Computed values

RuIr2NbO8 in Cmm2, +1.6% strain applied along the [001] axis by vdW-DF-cx -> net magnetization 0.00 Bohr magnetons per atom
ReTe2 in P-3m1 by DFT-LDA -> net magnetization 0.30 Bohr magnetons per atom
Tl3V5O14 in P31m by r²SCAN -> net magnetization 0.00 Bohr magnetons per atom
calcite-type VBO3 in R-3c, spins alternating (0001) planes by rSCAN -> net magnetization 0.00 Bohr magnetons per atom; vs measured: VBO3 (R-3c): net moment 0.362 μB/atom (from static magnetisation)
CoPd in P-6m2, +2.4% strain applied along the [11-20] axis by r²SCAN -> net magnetization 1.16 Bohr magnetons per atom; vs measured: unstrained CoPd (phase not stated): saturation moment per atom 1.16 μB
MoP in F-43m by TPSS -> net magnetization 0.51 Bohr magnetons per atom
LaFeAl2O6 in R32, same cell size and shape as LaLuAl2O6 by r²SCAN -> net magnetization 0.50 Bohr magnetons per atom
NiFe in Pm-3m by PW91 -> net magnetization 1.72 Bohr magnetons per atom; vs measured: Fe0.5Ni0.5 (alloy, Fm-3m): saturation moment per atom 1.65 μB (magnetisation)
Co3Zn2 in R-3m, FM by DFT-LDA -> net magnetization 0.81 Bohr magnetons per atom
FeCoNi in P3m1, +2% strain applied along the [0001] axis by PBE+D2 -> net magnetization 1.59 Bohr magnetons per atom; vs measured: unstrained Fe0.333Co0.333Ni0.333 (alloy, Fm-3m): saturation moment per atom 1.702 μB (5 K, SQUID magnetometry)
AlVN2H in P-6m2, +2% biaxial (0001) strain at constant perpendicular cell length by GGA-PBEsol -> net magnetization 0.15 Bohr magnetons per atom
MnFe2Pt4Ni5 in Pmm2, +1.5% strain applied along the [100] axis by GGA-PBEsol -> net magnetization 1.18 Bohr magnetons per atom